First-principles data

SiGe7 (No. 8), neutral V_Ge (site 5 of 7), supercell size: 32 atoms, chemical potential limit: Ge-rich
functional: PET-OMAD-S (machine-learned potential)
defect formation energy: 2.3 eV

Ni2SbTe2 (No. 194), two-dimensional structure, number of layers: 2
functional: rev-vdW-DF2
mean distance to the nearest neighbour: 2.576 Å
height between the outermost atoms: 13.07 Å
mean spacing of the layers: 7.928 Å

RbTlTe (No. 62)
functional: PBEsol
lattice constant a: 8.100 Å
lattice constant b: 5.112 Å
lattice constant c: 11.80 Å

chalcopyrite AgInSe2 (I-42d), (110) surface, 8.8 Å film
functional: PBEsol
electron affinity: 4.4 eV

HfZr2CN2 (Immm), neutral C vacancy, 30-atom cell, from the pure elements
functional: PBE
defect formation energy: 1.7 eV

Sn3GeO4 (No. 4), two-dimensional structure, 1 layer thick
functional: LDA
remark: doubtful
electron affinity: 3.1 eV

Zr4Nb2C3N3 (Pm)
functional: r2SCAN+rVV10
remark: doubtful: it includes the strain energy of another functional's geometry
energy of formation: -1.4 eV/atom

In3NPAs (No. 156), neutral V_In (next to 1 As and 3 P), 36-atom cell, μi = μi(pure element)
functional: PBEsol
remark: doubtful: it includes the strain energy of another functional's geometry
defect formation energy: 3.1 eV

beta-Ge3N4, C_N (site 1 of 2), 1/16 substitution
functional: PBEsol
lattice constant a: 8.064 Å
lattice constant c: 3.098 Å
mean distance from the doped site to its 3 nearest neighbours: 1.889 Å
change in volume per atom: 1.079 %

SnS2 (I-42d), (110) surface, 15.2 Å film
functional: rVV10
remark: doubtful: it includes the strain energy of another functional's geometry
surface energy: 0.6 J/m2

Co2P (No. 139), neutral V_P, 24-atom supercell at +1.5% (001) epitaxial strain
functional: r2SCAN+rVV10
remark: doubtful
density of states within about 0.4 eV of the Fermi level: 0.763 states/eV per atom
spin polarisation near the Fermi level: -39.18 %

Hf4ZrC5 (C2/m), (100) surface, 14.1 Å film
functional: r²SCAN
work function: 3.8 eV

LiNbO2 (No. 194), Ti_Nb, 12.5% Ti-doped
functional: r²SCAN
lattice constant a: 2.903 Å
lattice constant c: 10.35 Å
mean distance from the doped site to its 6 nearest neighbours: 2.096 Å
change in volume per atom: -0.634 %

6R-TaS2 (No. 160), P_S (site 4 of 4), 1/16 substitution
functional: r2SCAN+rVV10
substitution energy: 2.1 eV

SnSiO4 (No. 65), (010) face, 13.0 Å thick film
functional: PBE
surface energy: 1.1 J/m2

AuCuSn2 (P-3m1), (10-10) surface, 11.0 Å film
functional: PBEsol
surface energy: 0.8 J/m2

eta-TiNi3 (No. 194), (0001) face, 18.7 Å thick film
functional: PBE
surface energy: 2.1 J/m2

Ag2S (No. 63), Sb_S, 1/8 substitution
functional: SCAN
remark: doubtful: it includes the strain energy of another functional's geometry
substitution energy: 1.4 eV

wurtzite CdS (P63mc), (11-20) surface, 12.6 Å film
functional: HSE06@PBE
calculated band gap: 2.5 eV
experiment: bulk CdS (P63mc): band gap = 2.4 eV (bulk)

In2Ga3As5 (No. 160), (11-20) face, 8.2 Å thick film
functional: PBEsol
ionization energy: 5.0 eV

LiF, slab cut parallel to the (001) plane, ≈10-Å-thick layer
functional: PBEsol
ionization energy: 7.7 eV

PtSeTe (No. 8)
functional: rev-vdW-DF2
remark: doubtful: it includes the strain energy of another functional's geometry
energy of formation: -0.3 eV/atom

alpha-HGaO2, (010) face, 6.0 Å thick film
functional: HSE06@PBE
calculated band gap: 4.7 eV
experiment: HGaO2 (α, Pnma): optical gap = 5.27 eV (direct allowed transition, sol-gel dip-coated film on quartz, UV-VIS absorption)

Au2Cu2InSn3 (No. 156)
functional: MACE-MPA-0 (machine-learned potential)
bulk modulus: 71 GPa

hexagonal GaN, Mn_Ga, 1/18 substitution
functional: PBE
net spin moment of the cell: 4 μB
largest spin moment on one atom: 3.418 μB

Mo2S3Se (No. 156), P_S (site 3 of 3), 1/12 substitution
functional: LDA
remark: doubtful: it includes the strain energy of another functional's geometry
substitution energy: 1.7 eV

GeCrTe3, Al_Cr in a sheet, 16.7% Al-doped
functional: HSEsol
ionization energy: 5.4 eV

RuPdSi2 (No. 4), (001) face, 14.2 Å thick film
functional: optB86b-vdW
work function: 4.9 eV

Ta5NbN3 (No. 8)
functional: PBE
volume: 13 Å³/atom

WC-type VN (No. 187)
functional: PBE
volume: 9 Å³/atom
experiment: VN (Fm-3m): volume = 8.79 Å³/atom (diffraction)

Mo3Al3SiGe2 (No. 5)
functional: LDA
remark: doubtful: it includes the strain energy of another functional's geometry
energy of formation: -0.4 eV/atom

B2 NiAl (No. 221)
functional: PBEsol
volume: 12 Å³/atom
experiment: volume = 11.96 Å³/atom (diffraction)